Computed values

compound  symmetry  case  method  remark  result  observed
chromium cobalt copper nitride (CrCo2CuN)  P4/mmm, #123  -  PBEsol+SOC  -  electronic density of states near the Fermi level (within about 0.2 eV) 0.951 states/eV per atom; largest local spin magnetic moment μ_spin 1.686 μ_B; maximum magnitude of the site-projected orbital moment 0.014 μ_B  -
cadmium lead telluride (Cd3PbTe4)  Pm-3m, #221  -  MS1  -  electronic density of states near the Fermi level (within about 0.2 eV) 0.245 states/eV per atom  -
B2 PdIn  -  ε_biax = +2.4% in the (110) plane  GAM  -  electronic density of states near the Fermi level (within about 0.2 eV) 0.355 states/eV per atom; average electron speed at the Fermi level 10.02 10⁵ m/s; strain energy 12.01 meV/atom; average of the two in-plane principal stresses (tension taken as positive) 4.464 GPa  -
intermetallic Sr2Pt3AuGa4  P-4m2, #115  -  PBEsol  -  electronic density of states near the Fermi level (within about 0.2 eV) 0.498 states/eV per atom  -
intermetallic NbMnPd6  P4/mmm, #123  -  HSE06  -  electronic density of states near the Fermi level (within about 0.2 eV) 0.172 states/eV per atom; electron spin polarization in an energy window around EF 10.03 %; largest local spin magnetic moment μ_spin 4.555 μ_B  -
Hf4V5  I4/mmm  -  r2SCAN  -  electronic density of states near the Fermi level (within about 0.2 eV) 1.101 states/eV per atom; electron spin polarization in an energy window around EF -34.95 %; largest local spin magnetic moment μ_spin 2.008 μ_B  -
Sc6TeSe  Amm2, #38  (001)-plane biaxial strain: +3%, cell clamped out of plane  LDA  doubtful: the average over energy may be far from the value at the Fermi level itself, and can even change the other way  electronic density of states near the Fermi level (within about 0.2 eV) 1.294 states/eV per atom  -
intermetallic Ag7Cu  P4/mmm, #123  ε_biax = +2% in the (110) plane  HSE06  -  electronic density of states near the Fermi level (within about 0.2 eV) 0.232 states/eV per atom  -
ScCr2Ge2  I4/mmm  -0.5% biaxial strain in the (001) plane  PBEsol  -  electronic density of states near the Fermi level (within about 0.2 eV) 0.505 states/eV per atom; largest local spin magnetic moment μ_spin 1.845 μ_B; strain energy 0.496 meV/atom; average of the two in-plane principal stresses (tension taken as positive) -0.940 GPa  -
barium iron tantalate (Ba2FeTaO6)  P4/mmm, #123  ε_biax = -0.8% in the (001) plane  r²SCAN+rVV10  not the ground state  electronic density of states near the Fermi level (within about 0.2 eV) 0.160 states/eV per atom; electron spin polarization in an energy window around EF -71.94 %; largest local spin magnetic moment μ_spin 3.961 μ_B  -
PtZn2Ag2  Cm  -  r2SCAN  -  electronic density of states near the Fermi level (within about 0.2 eV) 0.229 states/eV per atom  -
intermetallic ScCuPb  P-62m, #189  -  PBEsol  -  electronic density of states near the Fermi level (within about 0.2 eV) 0.209 states/eV per atom  -
C15 LaOs2  Fd-3m, #227  -  HSE06  -  electronic density of states near the Fermi level (within about 0.2 eV) 0.780 states/eV per atom  -
CdI2-type titanium(IV) telluride  -  -  r2SCAN  -  electronic density of states near the Fermi level (within about 0.2 eV) 0.419 states/eV per atom; average electron speed at the Fermi level 4.044 10⁵ m/s  -
Ti3S3SeTe2  Cm, #8  cell parameters taken from Mo3S3SeTe2  TM  -  electronic density of states near the Fermi level (within about 0.2 eV) 0.509 states/eV per atom  -
intermetallic TaTi  P4/nmm, #129  ε_biax = -1.5% in the (100) plane  SCAN  -  electronic density of states near the Fermi level (within about 0.2 eV) 1.695 states/eV per atom; average electron speed at the Fermi level 3.482 10⁵ m/s; strain energy 4.753 meV/atom; average of the two in-plane principal stresses (tension taken as positive) -2.364 GPa  -
intermetallic AgInBi  R3m, #160  -  r2SCAN  -  electronic density of states near the Fermi level (within about 0.2 eV) 0.363 states/eV per atom  -
TiFeSi2  Fm-3m  -  OFR2  -  electronic density of states near the Fermi level (within about 0.2 eV) 0.713 states/eV per atom; average electron speed at the Fermi level 3.201 10⁵ m/s; electron spin polarization in an energy window around EF 36.00 %; largest local spin magnetic moment μ_spin 1.046 μ_B  -
intermetallic Pt2CuZn  I4/mmm, #139  -  LDA  -  electronic density of states near the Fermi level (within about 0.2 eV) 0.359 states/eV per atom; average electron speed at the Fermi level 7.851 10⁵ m/s  -
hexagonal Ti3Sn  -  ε_biax = +1% in the (0001) plane  TASK  doubtful: the average over energy may be far from the value at the Fermi level itself, and can even change the other way  electronic density of states near the Fermi level (within about 0.2 eV) 0.957 states/eV per atom  -
intermetallic BaRh2Sn  P6_3/mmc, #194  ε_biax = -1% in the (10-10) plane  r2SCAN  -  electronic density of states near the Fermi level (within about 0.2 eV) 0.629 states/eV per atom; strain energy 1.742 meV/atom; average of the two in-plane principal stresses (tension taken as positive) -1.205 GPa  -
intermetallic Co2Pd2Cu  I4mm, #107  -  r2SCAN  -  electronic density of states near the Fermi level (within about 0.2 eV) 0.686 states/eV per atom; electron spin polarization in an energy window around EF -54.30 %; largest local spin magnetic moment μ_spin 2.042 μ_B  -
intermetallic MnCu4Hg5  P4/mmm, #123  ε_biax = +1.2% in the (001) plane  r2SCAN  -  electronic density of states near the Fermi level (within about 0.2 eV) 0.285 states/eV per atom; electron spin polarization in an energy window around EF -14.09 %; largest local spin magnetic moment μ_spin 4.139 μ_B; average of the two in-plane principal stresses (tension taken as positive) 0.597 GPa  -
manganese aluminium boride MAB phase  -  ε_biax = -2.4% in the (100) plane  r2SCAN  -  electronic density of states near the Fermi level (within about 0.2 eV) 0.324 states/eV per atom; electron spin polarization in an energy window around EF 27.30 %; largest local spin magnetic moment μ_spin 0.428 μ_B  unstrained Mn2AlB2 (Cmmm): ordered moment = 0.71 μB (for Mn, 1.6 K, neutron powder diffraction)
intermetallic Au2CuIn  P4/mmm, #123  -  SCAN  -  electronic density of states near the Fermi level (within about 0.2 eV) 0.276 states/eV per atom; average electron speed at the Fermi level 12.14 10⁵ m/s  -
calcium indium oxide (Ca6In2O)  Fm-3m, #225  -  SCAN+rVV10  -  electronic density of states near the Fermi level (within about 0.2 eV) 1.012 states/eV per atom  -
intermetallic SrNi2In2  C2/m, #12  -  PBEsol  -  electronic density of states near the Fermi level (within about 0.2 eV) 0.653 states/eV per atom; polycrystalline shear modulus in the Voigt-Reuss-Hill approximation 28.93 GPa; Hill-averaged Young's modulus 75.47 GPa; Poisson's ratio (Voigt–Reuss–Hill average) 0.304; polycrystalline longitudinal sound velocity 3.844 km s⁻¹; transverse acoustic velocity vT in polycrystalline form 2.039 km s⁻¹  -
intermetallic LaRuZn4  F-43m, #216  -  rVV10  -  electronic density of states near the Fermi level (within about 0.2 eV) 0.657 states/eV per atom; polycrystalline shear modulus in the Voigt-Reuss-Hill approximation 31.59 GPa; Hill-averaged Young's modulus 85.16 GPa; elastic stiffness coefficient c11 138.3 GPa; elastic stiffness coefficient c12 70.83 GPa; elastic stiffness coefficient c44 30.23 GPa  -
Pt2Cu3Al2  R3m  -  vdW-DF2  -  electronic density of states near the Fermi level (within about 0.2 eV) 0.406 states/eV per atom  -
intermetallic Fe4Ni3  I4/mmm, #139  -1.2% uniaxial strain parallel to [001]  r2SCAN  -  electronic density of states near the Fermi level (within about 0.2 eV) 0.777 states/eV per atom; electron spin polarization in an energy window around EF -66.91 %; largest local spin magnetic moment μ_spin 2.867 μ_B; strain energy 0.911 meV/atom; σ (uniaxial, tension positive) -2.070 GPa  -
intermetallic IrCo5Ni4  P3m1, #156  pressurized to 2.5 GPa  r2SCAN  -  electronic density of states near the Fermi level (within about 0.2 eV) 0.833 states/eV per atom; electron spin polarization in an energy window around EF -57.75 %; largest local spin magnetic moment μ_spin 1.959 μ_B  -
yttrium silicide (Y3Si7)  Cmmm, #65  cell parameters taken from Y3Ge7  BEEF-vdW  -  electronic density of states near the Fermi level (within about 0.2 eV) 0.426 states/eV per atom  -